Calculated properties

Experiment gives WB (I41/amd) a volume of 10.27 Å³/atom (diffraction). According to DFT-PBEsol, tetragonal WB has a volume of 10 Å³/atom.

At the evGW0 from r2SCAN level, pyrite-type RuSe2 shows a least direct gap by evGW0 of 0.75 eV.

In the lab, Cd0.2Zn0.8S (alloy, F-43m) shows a band gap of 3.25 eV (film, 190 nm, optical absorption). According to DFT-HSE06, trigonal ordered Cd0.2Zn0.8S [P3m1] has a calculated band gap of 2.6 eV.

At the DFT-HSE06 level, triclinic FeCu7Sr16O28 [P1] shows a density of 5.39 g/cm³ and an energy above competing phases of 32 meV/atom.

According to r2SCAN+rVV10, trigonal BiIn2Se [P-3m1] has a formation energy of -0.3 eV/atom.

According to DFT-r2SCAN, rhombohedral Sn2Co3 [R-3m] (remark: the magnetic order is undecided) has a net magnetic moment of 0.9 μB/atom.

At the DFT-r2SCAN level, TaReC [P4/nmm] shows a density of 16.98 g/cm³, an energy above competing phases of 2 meV/atom, a cohesive energy of 8.13 eV/atom and a states at Fermi level of 0.32 per eV per atom.

According to r2SCAN+rVV10, the (101) surface of Ag2InGaS4 [I-4] has a surface energy of 0.6 J/m2.

At the RPBE level, the (001) surface plane of monoclinic GaNa5Ge2 [P21/m] (remark: relaxed again to a volume 9% larger than its try's) shows an adsorption energy of C by RPBE of 4.04 eV.

According to r2SCAN+rVV10, monoclinic SnHgCu2Se3S [Cm] has a density of 6.34 g/cm³, an energy above competing phases of 17 meV/atom, a cohesive energy of 3.29 eV/atom and a states at Fermi level of 0.01 per eV per atom.

According to r2SCAN+rVV10, tetragonal Ga2GeS [I-42d] has a calculated band gap of 1.2 eV.

At the DFT-HSE06 level, tetragonal ordered Mg0.5Zn0.5Te [P-4m2] shows a net magnetic moment of 0.0 μB/atom.

According to DFT-r2SCAN, hexagonal Al3TiZr2 [P63/mmc] has a formation energy of -0.5 eV/atom.

At the DFT-r2SCAN level, the (0001) surface plane of rhombohedral Co4Ti3Mg [R-3m] shows an adsorption energy of whole NH3 in r2SCAN of -1.16 eV.

According to DFT-r2SCAN, the (211) surface plane of tetragonal Al2Mg4La [P42/mnm] has a surface energy of 0.9 J/m2.

According to r2SCAN+U, Ti2VO4 [C2/m] has a volume of 12 Å³/atom.